First-principles data

r²SCAN run on orthorhombic ordered Sn0.25Si0.25Ge0.5 (space group Pmm2) finished: Hill shear modulus = 46.50 GPa, VRH Young's modulus = 113.0 GPa, νH = 0.215, Vickers hardness HV from an empirical formula = 7.021 GPa, longitudinal wave velocity of the polycrystalline aggregate = 5.132 km/s, isotropic aggregate VS = 3.092 km/s
PET-OMAD-S (machine-learned potential) run on orthorhombic GaAuSc (space group Imm2) finished: volume per atom = 18 Å³ per atom
r²SCAN run on In3Al3As4P2 (space group Cm) finished: ⟨dNN⟩ (P site, 4-fold coordination) = 2.472 angstrom
SevenNet-0 (machine-learned potential) run on VNi5 (space group Cmmm) finished: volume per atom = 11 Å³ per atom
HSE06 run on orthorhombic PbRhHf (space group Pnma), uniaxial [100] strain of +1.5% finished: theoretical electronic band gap = 0.0 eV
PBEsol run on Rh5GaAs (space group P4/mmm), on the lattice of Pt5GaAs finished: reflectivity at 589 nm = 59.90 %, refractive index at 589 nm = 3.148, optical constant k at λ = 589 nm = 3.768, optical constant k at λ = 193 nm = 1.720
WC run on Pt7Ni (space group Fm-3m), -3% uniaxial strain along [111] finished: density of states within about 0.2 eV of the Fermi energy = 1.617 states/eV per atom, spin polarisation near the Fermi level = -25.77 %, maximum atom-resolved spin moment = 0.905 μ_B
r²SCAN run on tetragonal MgAu3 (space group I4/mmm) finished: volume per atom = 17 Å³ per atom; vs measured: MgAu3 (Cmcm): volume = 16.92 Å³/atom (diffraction)
PBEsol run on orthorhombic zinc aluminate (ZnAl2O4) (space group Cmcm) finished: theoretical density = 5.003 g/cm3, mean NN distance = 1.911 angstrom, lattice parameter a = 2.785 angstrom, unit cell dimension b = 9.206 angstrom, lattice parameter c = 9.493 angstrom, ⟨dNN⟩ (Zn site, 6-fold coordination) = 2.161 angstrom; vs measured: ZnAl2O4 (Fd-3m): density = 4.5 g/cm³
PBEsol run on half-Heusler BiNiTb finished: bulk modulus = 87 GPa
optB88-vdW run on monoclinic W5Te8 (space group C2/m) finished: density of states within about 0.4 eV of the Fermi energy = 0.583 states/eV per atom
WC run on orthorhombic HfZnO3 (space group Amm2) finished: volume per atom = 17 Å³ per atom
vdW-DF2 run on orthorhombic carbon diselenide (CSe2) (space group Pbcn) finished: volume per atom = 32 Å³ per atom
r²SCAN run on monoclinic Cd2AgCu3Si2Se4Te4 (space group C2) finished: theoretical density = 5.622 g/cm3, mean NN distance = 2.467 angstrom, lattice parameter a = 8.556 angstrom, unit cell dimension b = 11.47 angstrom, lattice parameter c = 8.458 angstrom, interaxial angle β in the conventional cell = 90.54 °
vdW-DF2 run on monoclinic PtMnO4 (space group C2/m) finished: maximum atom-resolved spin moment = 2.742 μ_B
optB86b-vdW run on rhombohedral Zn2Zr5C3 (space group R-3m) (remark: doubtful: it includes the strain energy of another functional's geometry) finished: E_form = -0.7 eV per atom